DFT-HSE06 predicts that tetragonal Li2GeP2 in I-42d has a calculated E_gap of 1.86 eV.
r2SCAN+rVV10 predicts that CsCoSe2 in Immm has a calculated E_gap of 0.27 eV.
r2SCAN+rVV10 predicts that tetragonal HgCs2F4 in I4/mmm has a calculated E_gap of 2.49 eV.
DFT-HSE06 gives orthorhombic In2YbS4 in Cccm a calculated E_gap of 1.52 eV.
DFT-HSE06 predicts that monoclinic TiThO4 in P2/c has a calculated E_gap of 4.67 eV.
DFT-HSE06 predicts that tetragonal Ga2MgSe4 in I-4 has a calculated E_gap of 2.78 eV. Experiment gives it a band gap of 2.96 eV (defect chalcopyrite-like, tetragonal, powder, 300 K, UV-Vis-NIR diffuse reflectance).
DFT-HSE06 predicts that orthorhombic ZnCs2SiS4 in Imm2 has a calculated E_gap of 4.42 eV.
r2SCAN+rVV10 gives monoclinic LaOI2 in C2/m a calculated E_gap of 1.62 eV.
DFT-HSE06 predicts that orthorhombic ZrHf2O6 in Pmn21 has a calculated E_gap of 5.21 eV.
DFT-r2SCAN gives orthorhombic GaPt2Sc in Pnma a calculated E_gap of 0.00 eV.
r2SCAN+D4 gives hexagonal BiBr3 in P63/mmc a calculated E_gap of 3.23 eV.
DFT-r2SCAN gives orthorhombic FeZrH3 in Cmcm a calculated E_gap of 0.00 eV.
DFT-HSE06 predicts that tetragonal SnCs in P42/nmc has a calculated E_gap of 1.58 eV.
DFT-HSE06 gives orthorhombic SnAg2Te3 in Cmc21 a calculated E_gap of 0.00 eV. In experiments on SnAg2Te3 (phase not stated), the band gap is 0.08 eV (thermal gap, transport).
DFT-r2SCAN predicts that hexagonal RhZr3Hf2Sb3 in P63/mcm has a calculated E_gap of 0.00 eV.
r2SCAN+rVV10 predicts that hexagonal Sn3CoRb in P63/mmc has a calculated E_gap of 0.00 eV.
DFT-r2SCAN gives Li2LaBiI6 in P21/m a calculated E_gap of 1.33 eV.
DFT-r2SCAN predicts that hexagonal Rh5GdH3 in P-6m2 has a calculated E_gap of 0.00 eV.
HSEsol gives hexagonal LaSeCl in P63/mmc a calculated E_gap of 2.34 eV.
DFT-r2SCAN predicts that hexagonal FeMoP2 in P63/mmc has a calculated E_gap of 0.00 eV.
r2SCANh gives scheelite-type HfGeO4 a calculated E_gap of 6.03 eV.
r2SCAN+rVV10 predicts that NaRhS2 in P63/mmc has a calculated E_gap of 1.09 eV.
DFT-r2SCAN gives trigonal Nb2Mg2C in P-3m1 a calculated E_gap of 0.00 eV.
r2SCAN+rVV10 predicts that Rb2Ac2ZnTe5 in Cmcm has a calculated E_gap of 2.17 eV.